Calculated properties

Crystal & Symmetry & System & Method & Remark & Result & experiment \\
\hline
SrAu$_{5}$ & No. 191 & - & PBEsol+SOC & - & theoretical band gap 0.00 eV & - \\
NbWMoTe$_{6}$ & No. 8 & - & optPBE-vdW & - & density of states within about 0.2 eV of the Fermi level 0.472 states/eV per atom & - \\
CsCaBiBr$_{6}$ & No. 163 & - & DFT-PBEsol & - & mean electron effective mass 2.16 electron masses & - \\
AgCuAuI$_{2}$Br$_{2}$ & No. 40 & - & DFT (r2SCAN) & - & density of states within about 0.4 eV of the Fermi level 0.758 states/eV per atom; energy relative to the C2 order 12.91 meV/atom & - \\
B$_{6}$As$_{5}$Sb & No. 8 & - & CAM-B3LYP & - & theoretical band gap 4.47 eV & - \\
HfReS2Se2 & P-3m1 & - & rVV10 & - & lowest optical phonon at the zone centre (negative if imaginary) 26.46 cm⁻¹ & - \\
Ti$_{4}$AlC$_{2}$S & No. 187 & - & PET-OMAD-S (machine-learned potential) & - & bulk modulus 148 GPa & - \\
La2NiZnO6 & R-3 & - & DFT (LDA) & doubtful & hole mass (harmonic mean over directions) 3.220 m_e & - \\
Hf$_{3}$WS$_{6}$Se$_{2}$ & No. 12 & - & rev-vdW-DF2 & - & formation energy -1.30 eV per atom & - \\
WAs$_{2}$ & No. 12 & +2.4% biaxial strain in the (001) plane & hybrid DFT (HSE06) & - & theoretical band gap 0.00 eV & - \\
Mn2NiMoO6 & R3 & at 8 GPa & AM05 & - & density of states within about 0.2 eV of the Fermi level 0.513 states/eV per atom; spin polarisation near the Fermi level -40.39 %; largest spin moment on one atom 3.864 μB & - \\
NiRhCu$_{6}$ & No. 123 & - & PET-OMat-S (machine-learned potential) & - & shear modulus (Hill average) 48.63 GPa; Young's modulus (Hill average) 132.7 GPa; elastic constant C11 252.8 GPa; elastic constant C12 85.48 GPa; elastic constant C13 153.0 GPa; elastic constant C33 179.1 GPa & - \\
YNi$_{2}$Ge$_{2}$ & No. 129 & - & r2SCAN+rVV10 & - & density of states within about 0.2 eV of the Fermi level 0.521 states/eV per atom & - \\
Ge$_{7}$STe$_{6}$ & No. 166 & - & DFT-PBEsol & - & volume 24.7 Å³ per atom & - \\
BaCdAsF & No. 129 & -0.75% uniaxial strain along [001] & PET-MAD-S 1.6 (machine-learned potential) & - & volume 23.4 Å³ per atom & - \\
CsRbOsCl4Br2 & I-4m2 & - & MS-PBEl & - & net magnetic moment 0.22 μB per atom & - \\
TiNi2Ga & P4/mmm & +1.6% biaxial strain in the (001) plane, other dimensions held & MS1 & - & density of states within about 0.2 eV of the Fermi level 0.732 states/eV per atom; mean Fermi velocity 2.930 10⁵ m/s; energy relative to the unstrained cell 6.545 meV/atom; mean in-plane stress, positive in tension 5.177 GPa & - \\
FePdS$_{2}$ & No. 187 & - & DFT-PBEsol & doubtful & net magnetic moment 0.27 μB per atom & - \\
SrBiO$_{3}$ & No. 14 & +3% biaxial strain in the (010) plane & DFT-PBEsol & - & mean electron effective mass 0.39 electron masses & - \\
MgLaLuO$_{4}$ & No. 39 & - & DFT-PBEsol & - & mean electron effective mass 1.24 electron masses & - \\
Sr2CoZnO2Te2 & P3m1 & - & hybrid DFT (HSE06) & - & largest spin moment on one atom 2.530 μB & - \\
MgZrCd & No. 129 & - & PET-MAD-S 1.6 (machine-learned potential) & doubtful: it relaxed to a cell whose proportions differ from the given one's by over 8% & bulk modulus 60 GPa & - \\
C$_{6}$H$_{18}$B$_{3}$Cl$_{6}$N$_{3}$Si$_{3}$ & No. 161 & - & SevenNet-0+D3(BJ) (machine-learned potential) & - & volume 12.0 Å³ per atom & volume = 13.68 Å³/atom (diffraction) \\
Au$_{5}$CoNi$_{2}$ & No. 139 & - & PET-OMat-S (machine-learned potential) & without LO-TO splitting & highest zone-center phonon frequency 201 cm⁻¹ & - \\